First-principles data

crystal	space group	case	theory	calculated E_gap [eV]	experiment
AgNCO	P2_1/m, monoclinic	-	HSE06+D3	4.48	-
SrPbS2	R-3m, rhombohedral	-	r2SCAN	2.17	-
Au3In	P4/mmm, tetragonal	-	HSE06	0.00	-
In3Ga2AsSb4	R3m	on the lattice of In3Al2AsSb4	optB88-vdW	0.00	-
RhIr3	Cmmm, orthorhombic	-	HSE06	0.00	-
CsRbPdH2	R3m, rhombohedral	-	N12	2.09	-
platinic oxide	P6_3mc, hexagonal	(0001) biaxial strain, ε = -1%	B3LYP	3.40	PtO2 (P-3m1): band gap = 1.8 eV (nanostructure, quoted from Jin et al.)
MgZn4SSe4	I-4m2, tetragonal	uniaxial strain ε = -1% along [001]	r2SCAN	2.23	-
SnB2O3Br2	P31m, trigonal	-	HSE06	1.20	-
3C-carborundum	-	-	HSE06	2.25	band gap = 2.2 eV (3C, bulk)
ScAlSn	I4/mmm, tetragonal	-	HSE06	0.00	-
Cd5Se4Te	R3m	-	HSE06	0.86	CdSe0.8Te0.2 (alloy, P63mc): band gap = 1.56 eV (film, optical absorption)
CsKH2S2	Pm, monoclinic	(100) biaxial strain, ε = -2%	HISS	4.66	-
Hf3InN	Pm-3m	-	HISS	0.00	-
calcium monophosphide	C2/m, monoclinic	-	HSE06	0.00	-
zinc-blende GaSb	F-43m	+1.5% shear strain between [110] and [001]	PBE0	1.30	unstrained GaSb (F-43m): band gap = 0.8 eV (80 K, optical absorption edge)
high-pressure clinoenstatite (magnesium metasilicate)	-	(001) biaxial strain, ε = -1.5%	MS1	5.46	unstrained MgSiO3 (enstatite, Pbca): band gap = 8.8 eV (300 K, normal-incidence specular reflectance)
Ca4Cd	P-1, triclinic	-	HISS	0.00	-
Hg2SeTe	P3m1, trigonal	-	r2SCAN50	1.59	-
Al5N2P2Sb	R3m	-	r2SCAN+SOC	0.00	-
gamma-gallium monoselenide	-	-	evGW@r2SCAN	2.43	band gap = 2.0 eV
Zr4AuCu	Cmmm, orthorhombic	-	optPBE-vdW	0.00	-
scheelite-type barium tungsten oxide	I4_1/a, tetragonal	-	HSE06	6.34	-
yttrium monocarbide	R-3m, rhombohedral	in the unit cell of YB	OFR2	0.00	-